Computed values

optPBE-vdW gives MgTaOs2 (P4/mmm) a theoretical bandgap of 0.00 eV. DD-PBE0 gives Ga4GePb4S12 (P-421c) (biaxial ε_∥ = +1.2%, (001) plane) a theoretical bandgap of 3.25 eV. As measured, unstrained Ga4GePb4S12 (P-421c) has a band gap of 2.35 eV (optical spectrum). PBEsol+SOC predicts that Al4Co2Cu (C2/m) has a theoretical bandgap of 0.00 eV. revTPSS predicts that ScNbN2 (P63/mmc) has a theoretical bandgap of 0.00 eV. PBEsol gives AgAl3P2Se2 (P-4m2) a theoretical bandgap of 1.19 eV. HSE06 predicts that AuBi3Na2S8Zr (C2/m) has a theoretical bandgap of 1.15 eV. HSE06 predicts that NbW4PtAl2 (Pm) has a theoretical bandgap of 0.00 eV. PBEsol predicts that AuBaCeTe3 (Cmcm) has a theoretical bandgap of 0.00 eV. HSE06 gives Cu2InLi6 (Immm) a theoretical bandgap of 0.00 eV. HSE06+D3(BJ) predicts that S4Se2Sn2W (P3m1) (at the lattice parameters of WV2S4Se2) (remark: doubtful) has a theoretical bandgap of 0.29 eV. HSE06 gives ordered Sn0.5Si1.5O3 (R3) (R3 atomic arrangement with 54% mixed pairs) a theoretical bandgap of 1.77 eV. WC predicts that CoIrZr2 (P4/mmm) has a theoretical bandgap of 0.00 eV. r2SCAN-L gives ordered Ge0.4Sn0.6S0.4Se1.6 (P3m1) a theoretical bandgap of 0.23 eV. LDA gives ordered Sn0.25Ge0.75Se0.5Te0.5 (Pm) ([010]–[001] shear strain: +4.5%) a theoretical bandgap of 0.00 eV. PBEsol+D3(BJ) gives C4H12F4O2Se2Sn2 (P-1) (external pressure of 1 GPa) a theoretical bandgap of 3.62 eV. WC predicts that P3Sr (C2/m) has a theoretical bandgap of 0.00 eV. HSE06 gives Sn2STe (P4/mmm) a theoretical bandgap of 0.00 eV. vdW-DF2 predicts that SnV2S5Te (P3m1) has a theoretical bandgap of 0.00 eV. HSE06+D3 gives C6H8B2Te4 (P-1) (at 2 GPa) a theoretical bandgap of 1.89 eV. HSE06 gives InGaP2 (P3m1) (+3% biaxial strain in the (0001) plane) a theoretical bandgap of 0.98 eV. In the lab, InGaP2 (phase not stated) shows a band gap of 1.83 eV (p-type). optB88-vdW predicts that CrCu3La2P4 (P-4m2) (at the lattice parameters of La2CrIr3P4) has a theoretical bandgap of 0.00 eV. HSE06+D3 predicts that CCl4 (C2/c) has a theoretical bandgap of 6.30 eV. DD-r2SCANH predicts that CH7Ga3O (P-1) has a theoretical bandgap of 4.98 eV. HISS gives BrClFGeH3 (Pnma) a theoretical bandgap of 4.70 eV. HSE06 predicts that LaO3V (Imma) (remark: doubtful) has a theoretical bandgap of 2.28 eV. As measured, LaO3V (Pnma) has an optical gap of 1.1 eV (at an unstated temperature). N12-SX predicts that Mo4InAlC2 (P-6m2) has a theoretical bandgap of 0.00 eV. r2SCAN predicts that Cu6InSn (P-6m2) (biaxial ε_∥ = -0.75%, (0001) plane) has a theoretical bandgap of 0.00 eV. r2SCANh predicts that ordered Cd0.4Zn0.6Se0.6Te0.4 (R3m) has a theoretical bandgap of 0.91 eV. r2SCAN+rVV10 predicts that Al2GaN4Y (C2/m) has a theoretical bandgap of 2.34 eV. r2SCAN predicts that Al4Ni5Ru (P3m1) has a theoretical bandgap of 0.00 eV. HSE06 predicts that As2BGa2P (Imm2) (biaxial ε_∥ = +3%, (001) plane) has a theoretical bandgap of 0.97 eV. r2SCAN gives Pb2SnS3 (P-3m1) a theoretical bandgap of 0.27 eV.